Computed values

Compound & Symmetry & System & Functional & Remark & Volume [Å3/atom] & experiment \\
\hline
Sb$_4$AlN$_5$ & I$\bar{4}$m2 & - & r²SCAN+D3(BJ)-ATM+SOC & - & 16.6 & - \\
LaPdAuZn & R3m & - & SevenNet-l3i5 (machine-learned potential) & - & 21.8 & - \\
CaAg$_2$Ga$_3$ & P6/mmm & - & GGA-PBEsol & - & 18.8 & - \\
MgGeAs$_2$ & I$\bar{4}$2d & under 1.5 GPa & r²SCAN & - & 24.1 & - \\
ordered In$_{0.5}$Al$_{0.5}$P$_{0.75}$As$_{0.25}$ & R3m & - & MACE-MPA-0 (machine-learned potential) & - & 24.1 & - \\
ordered AlP$_{0.6}$Sb$_{0.4}$ & R3m & - & optB88-vdW & - & 24.3 & - \\
GaAlP2 & P-4m2 & - & LDA & - & 19.9 & - \\
BaCdOSe & P6$_3$mc & under biaxial strain of -0.75% in the (0001) plane & GGA-PBEsol & - & 24.5 & - \\
HfSnSe$_4$ & C2/m & - & rVV10 & - & 26.7 & - \\
TaNb$_2$C$_3$ & P$\bar{6}$2c & - & PET-OMAD-S (machine-learned potential) & - & 12.0 & - \\
hcp Sn & P6$_3$/mmc & - & AM05 & - & 26.9 & Sn (I41/amd): volume 27.06 Å³/atom (298 K, diffraction) \\
chalcostibite CuSbS$_2$ & Pnma & uniaxial strain ε = -1.6% along [010] & HSE & - & 20.9 & unstrained CuSbS2 (Pnma): volume 20.69 Å³/atom (diffraction) \\
Mn2Co & P-3m1 & - & SevenNet-l3i5 (machine-learned potential) & doubtful & 11.1 & - \\
Li$_2$Mg & Cmcm & - & r²SCAN & - & 20.7 & - \\
HP-Bi$_2$O$_3$ & - & under biaxial strain of -0.8% in the (10$\bar{1}$0) plane & GGA-PBEsol & - & 15.2 & unstrained Bi2O3 (P-421c): volume 16.91 Å³/atom (diffraction) \\
ZrGeO$_4$ & I4$_1$/amd & - & rigid-ion Morse (force field) & - & 11.8 & ZrGeO4 (I41/a): volume 10.41 Å³/atom (diffraction) \\
LaScPt2Ge2 & P-3m1 & - & rev-vdW-DF2 & - & 19.8 & - \\
SO$_3$ & P2$_1$/c & under biaxial strain of +2% in the (010) plane & r²SCAN+D3(BJ) & - & 13.5 & unstrained SO3 (P21/c): volume 13.78 Å³/atom (diffraction) \\
Rh2Al2Sn & P-3m1 & - & PET-OMat-S (machine-learned potential) & - & 17.2 & - \\
RuCo$_4$Al$_5$ & P4/mmm & - & r²SCAN & - & 11.7 & - \\
alpha-quartz GeO2 & P3121 & +1.5% biaxial strain in the (0001) plane & r²SCAN & - & 13.9 & unstrained GeO2 (P3121): volume 13.54 Å³/atom (298 K, diffraction) \\
Cs$_2$LiAlCl$_6$ & Fm$\bar{3}$m & under 1 GPa & GGA-PBEsol & - & 23.9 & - \\
Ti3TaC & Pm-3m & - & HISS & - & 14.8 & - \\
Ti$_4$N$_2$PAs & P$\bar{6}$m2 & - & HSE & - & 12.2 & - \\
L21 HfCo$_2$Ga & - & - & MACE-MPA-0 (machine-learned potential) & - & 13.5 & - \\
YInAl$_2$N$_4$ & I$\bar{4}$ & under biaxial strain of +4.5% in the (001) plane & LDA & - & 12.8 & - \\
YAgSe$_2$ & P$\bar{3}$m1 & - & LDA & - & 22.1 & - \\
Ag3Cd2BiO6 & C2/m & -3% biaxial strain in the (010) plane & mBEEF & - & 15.7 & - \\
Pb$_6$Se$_3$TeS$_2$ & C2/m & - & GGA-PBEsol & - & 28.3 & - \\
Pd$_6$CuAu$_2$Zn$_3$ & Cmmm & - & HSE12+SOC & - & 14.8 & - \\
ordered AlP$_{0.75}$As$_{0.25}$ & R3m & - & vdW-DF-cx & - & 21.1 & - \\
BaScCuTe$_3$ & P2$_1$/m & - & GGA-PBEsol & - & 29.3 & - \\